alpha-Sn (space group Fd-3m); optB86b-vdW; Poisson's ratio (Hill): 0.278; Vickers hardness predicted by an empirical model: 3.089 GPa; polycrystalline longitudinal elastic wave velocity v_l: 3.478 km s⁻¹; transverse acoustic velocity v_T in polycrystalline form: 1.929 km s⁻¹; Debye temperature Θ_D from the average sound velocity: 194.0 K [lab value: Debye temperature = 210 K (gray); Sn (I41/amd): transverse speed of sound = 1670 m/s, or 1.67 km/s (298 K, rolled); Sn (body-centred tetragonal, I41/amd): Knoop hardness = 7 kgf/mm², or 0.069 GPa; Sn (phase not stated): longitudinal speed of sound = 3.32 km/s (bulk (plate) velocity); Sn (tetragonal, I41/amd): Poisson's ratio = 0.33 (298 K)]
Ir; DFT-PBE (remark: doubtful); Poisson's ratio (Hill): 0.235; polycrystalline longitudinal elastic wave velocity v_l: 5.425 km s⁻¹ [lab value: Poisson's ratio = 0.26 (fcc, 298 K, annealed), longitudinal speed of sound = 5380 m/s (fcc, 293 K)]
RbBiO3 (space group Pm-3m); DFT-PBEsol; Poisson's ratio (Hill): 0.191; polycrystalline longitudinal elastic wave velocity v_l: 5.074 km s⁻¹; transverse acoustic velocity v_T in polycrystalline form: 3.137 km s⁻¹; Debye temperature Θ_D from the average sound velocity: 413.8 K
L21 TaRu2Al, fixed MoRu2Al cell; r2SCAN+rVV10; Poisson's ratio (Hill): 0.270; polycrystalline longitudinal elastic wave velocity v_l: 6.596 km s⁻¹; transverse acoustic velocity v_T in polycrystalline form: 3.700 km s⁻¹; Debye temperature Θ_D from the average sound velocity: 508.7 K
zinc-blende GaBi; DFT-PBEsol; Poisson's ratio (Hill): 0.286; polycrystalline longitudinal elastic wave velocity v_l: 3.088 km s⁻¹; transverse acoustic velocity v_T in polycrystalline form: 1.691 km s⁻¹; Debye temperature Θ_D from the average sound velocity: 177.3 K
GaAs; DFT (LDA); Poisson's ratio (Hill): 0.241; Vickers hardness predicted by an empirical model: 6.930 GPa; polycrystalline longitudinal elastic wave velocity v_l: 4.988 km s⁻¹; transverse acoustic velocity v_T in polycrystalline form: 2.913 km s⁻¹; Debye temperature Θ_D from the average sound velocity: 342.2 K [lab value: Poisson's ratio = 0.24, microindentation hardness = 721 kgf/mm² (zinc blende, 20 g load, PMT-3 microhardness tester), longitudinal speed of sound = 5.24 km/s, transverse speed of sound = 3.35 km/s (300 K), Debye temperature = 355 K (zincblende)]
VFeSb (space group F-43m); DFT-PBE; Poisson's ratio (Hill): 0.335; polycrystalline longitudinal elastic wave velocity v_l: 5.524 km s⁻¹; transverse acoustic velocity v_T in polycrystalline form: 2.753 km s⁻¹; Debye temperature Θ_D from the average sound velocity: 363.7 K
B2 RhAl (space group Pm-3m); DFT-PBE; Poisson's ratio (Hill): 0.292; polycrystalline longitudinal elastic wave velocity v_l: 6.334 km s⁻¹; transverse acoustic velocity v_T in polycrystalline form: 3.435 km s⁻¹; Debye temperature Θ_D from the average sound velocity: 477.8 K
Rb2HfCl6 (space group Fm-3m), fixed Cs2HfCl6 cell; DFT-PBEsol; Poisson's ratio (Hill): 0.249; polycrystalline longitudinal elastic wave velocity v_l: 2.340 km s⁻¹; transverse acoustic velocity v_T in polycrystalline form: 1.353 km s⁻¹; Debye temperature Θ_D from the average sound velocity: 143.8 K
cubic BaTiO3 (space group Pm-3m), started as Pm-3m; DFT-PBE; Poisson's ratio (Hill): 0.231; polycrystalline longitudinal elastic wave velocity v_l: 7.187 km s⁻¹; transverse acoustic velocity v_T in polycrystalline form: 4.250 km s⁻¹; Debye temperature Θ_D from the average sound velocity: 594.8 K [lab value: BaTiO3 (P4mm): longitudinal speed of sound = 5.3 km/s (piezoelectric transducer material), transverse speed of sound = 3.03 km/s (293 K, sample density 5.5 g/cm3); BaTiO3 (tetragonal, P4mm): Poisson's ratio = 0.332 (polycrystal, 293 K)]
cubic perovskite SrHfO3; DFT-PBE; Poisson's ratio (Hill): 0.248; polycrystalline longitudinal elastic wave velocity v_l: 6.360 km s⁻¹; transverse acoustic velocity v_T in polycrystalline form: 3.680 km s⁻¹; Debye temperature Θ_D from the average sound velocity: 500.4 K [lab value: SrHfO3 (orthorhombic perovskite, Pnma): longitudinal speed of sound = 6118 m/s (ceramic, 298 K, 91% dense, ultrasonic pulse-echo), transverse speed of sound = 3.531 km/s (ceramic, 298 K, 91% dense, ultrasonic pulse-echo), Debye temperature = 490 K (ceramic, from elastic constants, 91% dense, ultrasonic pulse-echo)]
Cs2ZrI6 (space group Fm-3m); DFT-PBE; Poisson's ratio (Hill): 0.276; polycrystalline longitudinal elastic wave velocity v_l: 1.760 km s⁻¹; transverse acoustic velocity v_T in polycrystalline form: 0.979 km s⁻¹; Debye temperature Θ_D from the average sound velocity: 88.82 K
SrPbHf2O6 (space group Fm-3m); DFT-PBEsol; Poisson's ratio (Hill): 0.268; polycrystalline longitudinal elastic wave velocity v_l: 5.861 km s⁻¹; transverse acoustic velocity v_T in polycrystalline form: 3.299 km s⁻¹; Debye temperature Θ_D from the average sound velocity: 455.5 K
Ba2LaSbO6 (space group Fm-3m); DFT-PBE; Poisson's ratio (Hill): 0.305; polycrystalline longitudinal elastic wave velocity v_l: 5.490 km s⁻¹; transverse acoustic velocity v_T in polycrystalline form: 2.905 km s⁻¹; Debye temperature Θ_D from the average sound velocity: 378.3 K
Si; WC; Poisson's ratio (Hill): 0.230; Vickers hardness predicted by an empirical model: 8.986 GPa; polycrystalline longitudinal elastic wave velocity v_l: 8.619 km s⁻¹; transverse acoustic velocity v_T in polycrystalline form: 5.106 km s⁻¹; Debye temperature Θ_D from the average sound velocity: 615.9 K [lab value: Poisson's ratio = 0.28 (cubic), Knoop hardness = 1150 kgf/mm² (diamond, 300 K), longitudinal speed of sound = 8.43 km/s (approximate, anisotropic), transverse speed of sound = 5.39 km/s (single crystal), Debye temperature = 645 K (single crystal, 280 K)]
CaMgFeH6 (space group F-43m); DFT (LDA); Poisson's ratio (Hill): 0.213; polycrystalline longitudinal elastic wave velocity v_l: 7.126 km s⁻¹; transverse acoustic velocity v_T in polycrystalline form: 4.302 km s⁻¹; Debye temperature Θ_D from the average sound velocity: 711.7 K
RbPbBr3 (space group Pm-3m), under 2 GPa pressure; PW91; Poisson's ratio (Hill): 0.356
cubic CaTiO3 (space group Pm-3m); DFT-PBEsol; Poisson's ratio (Hill): 0.255; polycrystalline longitudinal elastic wave velocity v_l: 9.211 km s⁻¹; transverse acoustic velocity v_T in polycrystalline form: 5.281 km s⁻¹; Debye temperature Θ_D from the average sound velocity: 776.9 K [lab value: CaTiO3 (Pnma): Debye temperature = 750 K; CaTiO3 (orthorhombic, Pnma): transverse speed of sound = 5.07 km/s (polycrystal); CaTiO3 (perovskite, Pnma): Poisson's ratio = 0.25, longitudinal speed of sound = 8.84 km/s (isotropic aggregate value)]
cubic BaZrO3, under 5 GPa pressure; DFT-r2SCAN; Poisson's ratio (Hill): 0.256; polycrystalline longitudinal elastic wave velocity v_l: 7.192 km s⁻¹; transverse acoustic velocity v_T in polycrystalline form: 4.120 km s⁻¹; Debye temperature Θ_D from the average sound velocity: 559.5 K [lab value: BaZrO3 (Pm-3m) at ambient pressure: Poisson's ratio = 0.237 (polycrystal, 96% dense, 298 K), Debye temperature = 544 K (from elastic constants, ultrasonic pulse echo)]
GaB3P4 (space group P-43m); GFN1-xTB (tight binding); Poisson's ratio (Hill): 0.237; Vickers hardness predicted by an empirical model: 11.91 GPa; polycrystalline longitudinal elastic wave velocity v_l: 8.444 km s⁻¹; transverse acoustic velocity v_T in polycrystalline form: 4.957 km s⁻¹; Debye temperature Θ_D from the average sound velocity: 669.1 K
YGa3 (space group Pm-3m); rev-vdW-DF2; Poisson's ratio (Hill): 0.264; polycrystalline longitudinal elastic wave velocity v_l: 4.345 km s⁻¹; transverse acoustic velocity v_T in polycrystalline form: 2.461 km s⁻¹; Debye temperature Θ_D from the average sound velocity: 304.2 K
TiAl3 (space group Pm-3m), on the lattice of HfAl3; DFT-r2SCAN; Poisson's ratio (Hill): 0.211; polycrystalline longitudinal elastic wave velocity v_l: 7.168 km s⁻¹; transverse acoustic velocity v_T in polycrystalline form: 4.339 km s⁻¹; Debye temperature Θ_D from the average sound velocity: 558.4 K [lab value: unstrained TiAl3 (I4/mmm): Poisson's ratio = 0.18; unstrained TiAl3 (I4/mmm): Debye temperature = 681 K (single crystal, 295 K, from elastic constants, ultrasonic velocities)]
BaRh2 (space group Fd-3m); DFT-PBEsol; Poisson's ratio (Hill): 0.367; polycrystalline longitudinal elastic wave velocity v_l: 4.041 km s⁻¹; transverse acoustic velocity v_T in polycrystalline form: 1.850 km s⁻¹; Debye temperature Θ_D from the average sound velocity: 230.7 K [lab value: Debye temperature = 178 K (calorimetric, T³ term of the low-temperature heat capacity)]
ZrSiO4 (space group F-43m); PBE+U; Poisson's ratio (Hill): 0.408; polycrystalline longitudinal elastic wave velocity v_l: 7.789 km s⁻¹; transverse acoustic velocity v_T in polycrystalline form: 3.074 km s⁻¹; Debye temperature Θ_D from the average sound velocity: 360.9 K [lab value: ZrSiO4 (zircon, I41/amd): Poisson's ratio = 0.25 (298 K), transverse speed of sound = 4.828 km/s (single crystal, 298 K, Hill average from single-crystal elastic constants, ultrasonic pulse), Debye temperature = 725 K (from elastic constants set iii); ZrSiO4 (zircon, metamict): longitudinal speed of sound = 8.308 km/s (single crystal, 298 K, metamict (radiation-damaged), Hill average from single-crystal elastic constants, ultrasonic pulse)]
RuO2 (space group Pa-3); vdW-DF-C09; Poisson's ratio (Hill): 0.282; polycrystalline longitudinal elastic wave velocity v_l: 8.258 km s⁻¹; transverse acoustic velocity v_T in polycrystalline form: 4.551 km s⁻¹; Debye temperature Θ_D from the average sound velocity: 715.6 K [lab value: RuO2 (P42/mnm): Debye temperature = 544 K (single crystal, calorimetric, T^3 term of specific heat down to 2 K)]
ScNiP (space group F-43m); DFT (LDA); Poisson's ratio (Hill): 0.272; polycrystalline longitudinal elastic wave velocity v_l: 7.376 km s⁻¹; transverse acoustic velocity v_T in polycrystalline form: 4.126 km s⁻¹; Debye temperature Θ_D from the average sound velocity: 562.7 K
SrPt2 (space group Fd-3m), on the lattice of BaPt2; DFT-PBEsol; Poisson's ratio (Hill): 0.300; polycrystalline longitudinal elastic wave velocity v_l: 3.616 km s⁻¹; transverse acoustic velocity v_T in polycrystalline form: 1.933 km s⁻¹; Debye temperature Θ_D from the average sound velocity: 234.9 K
zinc-blende CdS (space group F-43m); DFT-r2SCAN; Poisson's ratio (Hill): 0.371; polycrystalline longitudinal elastic wave velocity v_l: 4.213 km s⁻¹; transverse acoustic velocity v_T in polycrystalline form: 1.905 km s⁻¹; Debye temperature Θ_D from the average sound velocity: 217.3 K [lab value: CdS (P63mc): Poisson's ratio = 0.364 (isotropic average of measured elastic constants); CdS (hexagonal, class 6mm, P63mc): transverse speed of sound = 1800 m/s (piezoelectrically stiffened shear mode v4D); CdS (hexagonal, point group 6mm, P63mc): longitudinal speed of sound = 4500 m/s (single crystal, extensional mode); CdS (wurtzite, P63mc): Debye temperature = 219.32 K (from elastic constants)]
PtAg3 (space group Pm-3m); DFT-PBE; Poisson's ratio (Hill): 0.368; polycrystalline longitudinal elastic wave velocity v_l: 3.623 km s⁻¹; transverse acoustic velocity v_T in polycrystalline form: 1.655 km s⁻¹; Debye temperature Θ_D from the average sound velocity: 215.0 K
GaSb; DFT-r2SCAN; Poisson's ratio (Hill): 0.247; Vickers hardness predicted by an empirical model: 4.811 GPa; polycrystalline longitudinal elastic wave velocity v_l: 4.150 km s⁻¹; transverse acoustic velocity v_T in polycrystalline form: 2.405 km s⁻¹; Debye temperature Θ_D from the average sound velocity: 259.1 K [lab value: Poisson's ratio = 0.3 (sphalerite), microindentation hardness = 469 kgf/mm² (zinc blende, 20 g load, PMT-3 microhardness tester), longitudinal speed of sound = 4.26 km/s (298 K), transverse speed of sound = 2.52 km/s, Debye temperature = 267 K (sphalerite, 298 K)]
KLaHf2O6 (space group Fm-3m); DFT-PBE; Poisson's ratio (Hill): 0.261; polycrystalline longitudinal elastic wave velocity v_l: 6.318 km s⁻¹; transverse acoustic velocity v_T in polycrystalline form: 3.591 km s⁻¹; Debye temperature Θ_D from the average sound velocity: 492.3 K
Ti3VC4 (space group Pm-3m); DFT-PBEsol; Poisson's ratio (Hill): 0.214; polycrystalline longitudinal elastic wave velocity v_l: 10.25 km s⁻¹; transverse acoustic velocity v_T in polycrystalline form: 6.187 km s⁻¹; Debye temperature Θ_D from the average sound velocity: 957.5 K